First-principles data

At the hybrid DFT (HSE06) level, BaSi6N8O in Imm2 shows a calculated band-gap energy of 5.56 eV.
According to DFT (PBEsol), HgGa4Bi4Te in R3m (remark: without LO-TO splitting) has an ω_max(Γ) of 192 cm^-1.
According to RPA@r2SCAN, InBiO4 in Cmmm has an enthalpy of formation of -1.29 eV/atom.
According to DFT (PBEsol), ScTiSi in #129 has a bulk modulus B0 of 109 GPa.
According to DFT (r2SCAN), Al₂CO in #166 (pressure: 6 GPa) (remark: without LO-TO splitting) has an ω_max(Γ) of 819 cm^-1.
According to rev-vdW-DF2, ZrS₂ in #166 has a lowest zone-center optical phonon frequency (negative if imaginary) of 148.8 cm^-1.
According to DFT (PBEsol), Al4P3Sb in R3m has an enthalpy of formation of -0.40 eV/atom.
At the optB88-vdW level, ordered Nb₀.₅Ta₀.₅SiC₂ in #156 (under uniaxial strain of -0.8% in the [112̄0] direction) shows a volume of 12.4 Å³/atom.
At the HISS level, YVOSe₂ in #12 (pressure: 2.5 GPa) shows a volume of 17.5 Å³/atom.
When CuInTe2 (chalcopyrite, I-42d) is measured, the thermal conductivity is 4.9 W/(m K) (300 K). According to PET-MAD-S 1.6 (machine-learned potential), CuInTe₂ in #31 has a lowest zone-center optical phonon frequency (negative if imaginary) of 37.70 cm^-1, a Tr(κL)/3 at 300 K of 4.330 W/(m K) and a lattice thermal conductivity (κxx + κyy + κzz)/3 at 300 K with one isotope per element of 4.364 W/(m K).
According to DFT (r2SCAN), TiV₂Sb in #131 has an electronic density of states near the Fermi level (within about 0.2 eV) of 1.219 states/eV per atom.
According to DFT (r2SCAN), Pb2Sb2O7 in C2/m (on the lattice of Ca2Sb2O7) (remark: without LO-TO splitting) has an ω_max(Γ) of 892 cm^-1.
Experimentally, Pd2In3 (P-3m1) has a formation enthalpy of -276.1 kJ/mol (powder, 320 K, tin solution calorimetry). According to DFT (PBEsol), Pd2In3 in P-3m1 has an enthalpy of formation of -0.50 eV/atom.
According to DFT (r2SCAN), ordered MgGeP₁.₅As₀.₅ in #5 has an orientationally averaged effective hole mass (harmonic average) of 0.284 mₑ and a max. Γ phonon freq. (computed cell) of 382.9 cm^-1.
According to PET-OMAD-S (machine-learned potential), Sr4GeTeI2 in P2/m (+1.5% uniaxial strain along [100]) has a volume of 37.4 Å³/atom.
According to DSH, ordered Mg₀.₇₅Zn₀.₂₅O in #187 has a calculated Eg^dir of 6.040 eV.